First-principles data

Cd₃Rh₂Tb₃ in P6̄2m, no. 189 by r²SCAN -> volume 22.4 Å³/atom
C14 Be₂Fe by r²SCAN -> volume 8.6 Å³/atom [measured: volume 8.84 Å³/atom (diffraction)]
LaZnSn in P63/mmc by r²SCAN -> volume 26.3 Å³/atom
Zr2Zn in I4/mmm by r²SCAN -> volume 20.4 Å³/atom
AgIn₅S₈ in Pmma, no. 51, ISPIN = 1 by r²SCAN -> volume 23.1 Å³/atom
B2 RhZn by r²SCAN -> volume 13.3 Å³/atom
rhombohedral Al₄C₃ in R3̄m, no. 166 by r²SCAN -> volume 11.5 Å³/atom [measured: volume 11.42 Å³/atom (diffraction)]
Al₅Ti₂Zr in I4/mmm, no. 139 by r²SCAN -> volume 16.6 Å³/atom
CaLi₂O₄Si in I4̄2m, no. 121 by r2SCAN+rVV10 -> volume 10.1 Å³/atom [measured: volume 10.33 Å³/atom (diffraction)]
Ag₂Au₂In in C2/m, no. 12 by r²SCAN -> volume 18.1 Å³/atom
Ge₂MgRh in Cmcm, no. 63 by r²SCAN -> volume 16.5 Å³/atom
AlCV₂ MAX phase by r²SCAN -> volume 11.9 Å³/atom
Cr₈Cu₃NiS₁₆ in R3m, no. 160 by r²SCAN -> volume 17.0 Å³/atom
MnS₄SnSr in Fdd2, no. 43 by r2SCAN+rVV10 -> volume 25.0 Å³/atom
Al₁₇Co₇Ti₆ in Fm3̄m, no. 225 by r²SCAN -> volume 13.6 Å³/atom
MgIn2C2 in P-3m1 by r²SCAN -> volume 15.3 Å³/atom